DFT results

[revTPSS] orthorhombic YCrO3, biaxial ε∥ = -1%, (100) plane (remark: not the ground state): hole mass (harmonic mean over directions) = 2.391 m_e, largest spin moment on one atom = 2.757 μB; vs measured: unstrained YCrO3 (orthorhombic perovskite, Pnma): ordered moment = 2.45 μB (for Cr, 12 K, neutron powder diffraction)
[PBE] tetragonal YTi2TaO8 in I-4m2, No. 119: hole mass (harmonic mean over directions) = 3.958 m_e
[GLLB-SC] natroxalate (NaCO2), -0.5% strain applied along the [010] axis (remark: doubtful: the differences between the cells may be largely numerical noise or rounding): hole mass (harmonic mean over directions) = 2.907 m_e
[r2SCAN] trigonal In3Sc2AlN6 in P31m, No. 157 (remark: doubtful): hole mass (harmonic mean over directions) = 0.656 m_e
[GLLB-SC] cubic Tl2TeCl6 in Fm-3m, No. 225, +1% strain applied along the [001] axis: hole mass (harmonic mean over directions) = 2.886 m_e
[LDA] Li2PCl5 in I4/m (remark: doubtful): hole mass (harmonic mean over directions) = 0.212 m_e
[PBEsol] GaNbO4 in I-4m2: hole mass (harmonic mean over directions) = 1.211 m_e, shear modulus (Hill average) = 48.03 GPa, Young's modulus (Hill average) = 132.3 GPa, elastic constant C11 = 326.6 GPa, elastic constant C12 = 136.1 GPa
[PBEsol] monoclinic SiCO4 in Cc, No. 9 (remark: doubtful): hole mass (harmonic mean over directions) = 3.687 m_e